| crystal | symmetry | system | method | remark | result | measured |
|---|---|---|---|---|---|---|
| AgHg2GaS4 | I-42m | - | DFT (r2SCAN) | - | weight loss as sulfur in the first decomposition step 9.1 % | - |
| Ag$_3$K$_3$Sb$_2$ | #166 | - | r2SCAN+rVV10 | - | incompressibility 24 GPa | - |
| InAsSe | Pnma | gap: HSE06, wavelength: 589, thickness: 500 | r2SCAN with independent particles and HSE06's gap | - | spread in the absorption edge across light polarizations 0.48 eV; α(589 nm) 5.72 per μm; photovoltaic efficiency limit for an absorber thickness of 500 nm 30.1 %; ε$_∞$ (IPA) 8.74 | - |
| chalcopyrite ZnSiAs2 | I-42d | - | DFT (r2SCAN) | - | r2SCAN electronic dielectric constant 10.92 | electronic permittivity = 10.475 (along c) |
| VSnO$_4$ | #109 | - | derived from the RPA on the spins' coupling (on r2SCAN+U's orbitals) | too small to rank the orders | RPA energy of the ferromagnetic state relative to the most stable antiparallel order 0.0 meV per magnetic atom | - |
| YScS2 | R-3m | - | DFT (r2SCAN) | - | calculated energy gap 0.00 eV | - |
| Mn$_2$YSi$_2$ | #139 | - | r2SCAN, by a search for non-collinear orders | - | total magnetic moment allowing for noncollinear order 0.00 μB per formula unit | - |
| Cr$_3$KS$_5$ | #12 | - | hybrid DFT (HSE06) | - | calculated smallest direct band-gap energy E$_g$,dir 2.36 eV | - |
| Al$_2$La$_2$SrO$_7$ | #65 | - | hybrid DFT (HSE06) | - | calculated energy gap 4.75 eV | - |
| wurtzite GaP | - | - | DFT (r2SCAN) | - | relative energy of the rock-salt structure 486 meV atom⁻¹ | - |
| FeMnB$_3$ | #63 | - | DFT (r2SCAN) | - | largest site-resolved magnetic moment 2.59 Bohr magnetons; net magnetization 0.00 T; modulus of the electron spin polarization P(E$_F$) 0.00 %; energy change from FM to the most stable non-FM ordering -77 meV per magnetic atom | - |
| RhNi$_2$P | #63 | (131) surface, spin-unpolarized | DFT (r2SCAN) | - | electron work function 4.84 eV | - |
| GaTi$_2$N | #194 | - | PBEsol+DMFT at 600 K with a fixed double counting | - | smaller of the magnetic-ion shares of the valence and conduction band edge states in DMFT, taken as 0 when no gap exists or a wide band sets it 0.00 % | - |
| tetragonal Heusler SnRhMn$_2$ | - | - | DFT (r2SCAN) | - | incompressibility 125 GPa | - |
| Al$_2$Y$_4$O | #139 | - | hybrid DFT (HSE06) | - | calculated energy gap 0.00 eV | - |
| AcNb4O6 | P4/mmm | - | DFT (r2SCAN) | - | formation energy from the elements -2.68 eV atom⁻¹ | - |
| CsCa(N$_3$)$_3$·H$_2$O | #2 | - | DFT (r2SCAN) | - | incompressibility 17 GPa | - |
| Tl$_2$S$_3$ | #36 | - | r2SCAN+rVV10 | - | formation energy from the elements -0.25 eV atom⁻¹ | - |
| orthorhombic NbSrO$_3$ | - | (101) surface | DFT (r2SCAN) | - | electron work function 2.76 eV | - |
| CuSbSe | #31 | - | vdW-DF-cx | - | theoretical density 6.98 g/cc; energy relative to the most stable decomposition products 46 meV atom⁻¹; Fermi-level density of states 0.35 per eV per atom | - |
| RhFeZnO$_4$ | #74 | (211) surface | r2SCAN+U | may be polar | surface energy σ 1.58 J m-2 | - |
| HfPdH | Cmcm | - | DFT (r2SCAN) | - | volume 12.7 Å^3/atom | - |
| BaPd2Sn | Pmmn | - | the RPA on the bulk modulus (on r2SCAN's orbitals) | - | RPA bulk modulus 55.6 GPa | - |
| InV$_2$C | #194 | - | DFT (r2SCAN) | - | magnetization M 0.00 μ_B/atom | - |
| K2BeS2 | Ibam | - | r2SCAN+rVV10 | - | elastic shear modulus 16 GPa; Young modulus 41 GPa | - |
| MgPd4Au4 | I4/mmm | (411) surface | DFT (r2SCAN) | - | electron work function 4.88 eV | - |
| SbAsSe$_3$ | #62 | - | hybrid DFT (HSE06) | - | calculated smallest direct band-gap energy E$_g$,dir 0.98 eV | - |
| Mn$_2$Ba$_2$O$_5$ | #74 | u: 10.0, double counting: following, bands: pbesol, kelvin: 600 | PBEsol+DMFT at 600 K with U = 10 eV | - | smaller of the magnetic-ion shares of the valence and conduction band edge states in DMFT, taken as 0 when no gap exists or a wide band sets it 0.00 % | - |
| NH4FePO4·H2O | Pc | - | r2SCAN+U+rVV10 | - | incompressibility 55 GPa | - |
| alpha-AlF$_3$ | - | - | DFT (r2SCAN) | - | volume 10.8 Å^3/atom | volume = 10.92 Å³/atom (diffraction) |
| Ni$_2$Hf$_3$Si$_3$ | #63 | - | DFT (r2SCAN) | - | magnetization M 0.00 μ_B/atom | - |
| cubic antiperovskite Ca$_3$PN | - | - | DFT (r2SCAN) | - | incompressibility 69 GPa | - |